| Compound | Symmetry | Case | Functional | Remark | Result | measured |
|---|---|---|---|---|---|---|
| Zn5S2SeTe2 | I-4m2 | - | DD-PBE0 | - | calculated widest gap near the Fermi level 1.840 eV; calculated gap between filled and empty levels 1.840 eV | - |
| CaAg2GeF8 | Cmmm | - | evGW0@r2SCAN | - | calculated widest gap near the Fermi level 5.522 eV; calculated gap between filled and empty levels 5.522 eV | - |
| MgS | P42/mnm | tellurium dopant on a sulfur site (TeS), 1 of 16 replaced | HSE | - | calculated widest gap near the Fermi level 3.910 eV; calculated gap between filled and empty levels 3.910 eV | - |
| CaLa2RuO6 | P21/c | tin dopant on a calcium site (SnCa), 1 of 4 replaced | EV93 | doubtful | calculated widest gap near the Fermi level 0.272 eV | - |
| InGaSSe | C2/m | germanium dopant on a gallium site (GeGa), 1 of 6 replaced | r2SCANh | doubtful | calculated widest gap near the Fermi level 0.584 eV | - |
| LiZrNiIn | F-43m | Pd substituting for Ni, 1 in 8 | r2SCAN+rVV10 | - | calculated widest gap near the Fermi level 0.678 eV; calculated gap between filled and empty levels 0.678 eV | - |
| Fr3TeSe | P-6 | neutral Te-on-Se antisite, 30-atom cell | DD-r2SCANH | - | calculated widest gap near the Fermi level 2.617 eV; calculated gap between filled and empty levels 2.617 eV | - |
| Cd3ZnSe2Te2 | Pmm2 | neutral cadmium on the zinc site (CdZn), cell size N_atoms = 32 | DD-RSH-CAM | - | calculated widest gap near the Fermi level 1.645 eV; calculated gap between filled and empty levels 1.645 eV | - |
| Rb3VCO8 | Cm | neutral oxygen vacancy defect (Va_O) (site 4 of 6), cell size N_atoms = 26 | DD-RSH-CAM | - | calculated widest gap near the Fermi level 5.357 eV; calculated gap between filled and empty levels 5.357 eV | - |
| ilmenite-type CaSnO3 | - | - | DSH | - | calculated widest gap near the Fermi level 6.299 eV; calculated gap between filled and empty levels 6.299 eV | band gap = 4.4 eV (powder, optical absorption) |
| kaliochalcite (KH3Cu2S2O10) | - | neutral copper vacancy defect (VCu), cell size N_atoms = 36 | HISS | - | calculated widest gap near the Fermi level 2.982 eV; calculated gap between filled and empty levels 1.820 eV; net spin moment of the cell 1 μB; largest spin moment on one atom 0.818 μB | - |
| CsRbC2 | Pnma | neutral C vacancy, 32-atom cell | DD-r2SCANH | - | calculated widest gap near the Fermi level 3.026 eV; calculated gap between filled and empty levels 3.026 eV; net spin moment of the cell 2 μB; largest spin moment on one atom 1.625 μB | - |
| InSbSSe2 | - | neutral Se-on-In antisite in a sheet, 35-atom cell | HSE | - | calculated widest gap near the Fermi level 0.795 eV; calculated gap between filled and empty levels 0.795 eV; net spin moment of the cell 1 μB; largest spin moment on one atom 0.197 μB | - |
| TiS3 | P21/m | - | MGGAC | - | calculated widest gap near the Fermi level 0.730 eV; calculated gap between filled and empty levels 0.730 eV | band gap = 1.3 eV |
| MgCu2SiS4 | Pmn21 | Mo substituting for Mg, 1 in 4 | HSE | - | calculated widest gap near the Fermi level 1.391 eV; calculated gap between filled and empty levels 1.391 eV; net spin moment of the cell 2 μB; largest spin moment on one atom 1.345 μB | undoped MgCu2SiS4 (orthorhombic, Pmn21): band gap = 3.2 eV |
| SrSnS3 | Cmcm | neutral sulfur interstitial (S_i), cell size N_atoms = 30 | HSE | - | calculated widest gap near the Fermi level 1.285 eV; calculated gap between filled and empty levels 1.285 eV | - |
| GeSiCSn | I212121 | neutral germanium on the tin site (GeSn), cell size N_atoms = 32 | N12 | - | calculated widest gap near the Fermi level 0.430 eV; calculated gap between filled and empty levels 0.430 eV | - |
| ZrTiGe2O8 | P2 | - | mBJ | - | calculated widest gap near the Fermi level 3.772 eV; calculated gap between filled and empty levels 3.772 eV | - |
| orthorhombic YAlO3 | - | mercury dopant on an aluminum site (HgAl), 1 of 8 replaced | DD-RSH-CAM | - | calculated widest gap near the Fermi level 4.400 eV; calculated gap between filled and empty levels 2.865 eV; net spin moment of the cell 1 μB; largest spin moment on one atom 0.284 μB | - |
| Ba5Nb4O15 | P-3m1 | - | HSE | - | calculated widest gap near the Fermi level 4.150 eV; calculated gap between filled and empty levels 4.150 eV | band gap = 3.8 eV |
| Bi2S3O12 | C2/c | As substituting for O (site 1 of 6), 1 in 24 | HSE | doubtful | calculated widest gap near the Fermi level 2.440 eV | - |
| CdZn4O5 | Imm2 | S substituting for O (next to 2 Cd and 2 Zn), 1 in 15 | HSE | - | calculated widest gap near the Fermi level 1.809 eV; calculated gap between filled and empty levels 1.809 eV | - |
| InGaS3 | P61 | neutral sulfur vacancy defect (VS) (site 1 of 3), cell size N_atoms = 30 | PBEsol+D3(BJ) | - | calculated widest gap near the Fermi level 1.830 eV; calculated gap between filled and empty levels 1.830 eV | undoped InGaS3 (P61): band gap = 2.73 eV (imaging spectroscopic ellipsometry) |
| Cu2ZnSiS4 | Pmn21 | Ca substituting for Cu, 1 in 8 | GGA-PBEsol | - | calculated widest gap near the Fermi level 1.115 eV; calculated gap between filled and empty levels 0.000 eV | undoped Cu2ZnSiS4 (wurtz-stannite, Pmn21): band gap = 3.1 eV (indirect, E parallel to c, extrapolated to 0 K) |
| SnSi7C8 | C2 | neutral C interstitial, 48-atom cell | GW (G0W0@r2SCAN) | doubtful | calculated widest gap near the Fermi level 0.809 eV | - |
| Y2C3N6 | P-1 | chromium dopant on an yttrium site (CrY), 1 of 6 replaced | DD-RSH-CAM | - | calculated widest gap near the Fermi level 3.751 eV; calculated gap between filled and empty levels 3.751 eV; net spin moment of the cell 3 μB; largest spin moment on one atom 3.002 μB | - |
| Sb6STe8 | - | neutral tellurium vacancy defect (VTe) (site 2 of 3) in a sheet, cell size N_atoms = 30 | HSEsol | - | calculated widest gap near the Fermi level 1.041 eV; calculated gap between filled and empty levels 1.041 eV | - |
| chalcopyrite ZnSiAs2 | I-42d | Te substituting for As, 12.5% Te | HSE | - | calculated widest gap near the Fermi level 0.846 eV; calculated gap between filled and empty levels 0.000 eV | undoped ZnSiAs2 (chalcopyrite, I-42d): band gap = 1.7 eV (298 K) |
| CaF2 | Fm-3m | Pd substituting for Ca, 1 in 8 | HSE | doubtful | calculated widest gap near the Fermi level 3.859 eV | undoped CaF2 (fluorite, Fm-3m): band gap = 12.0 eV |
| Sr2NbN3 | C2/c | tantalum dopant on a niobium site (TaNb), 1 of 4 replaced | B1WC | - | calculated widest gap near the Fermi level 3.466 eV; calculated gap between filled and empty levels 3.466 eV | - |
| zircon-type YVO4 | - | platinum dopant on a vanadium site (Pt_V), Pt doping level: 25% | LAK | - | calculated widest gap near the Fermi level 0.879 eV; calculated gap between filled and empty levels 0.879 eV | undoped YVO4 (I41/amd): band gap = 3.7 eV (phosphor host, Eu activated) |
| GeSSe | - | arsenic dopant on a selenium site (AsSe) in a sheet, As doping level: 8.33% | HSE | doubtful | calculated widest gap near the Fermi level 0.646 eV | - |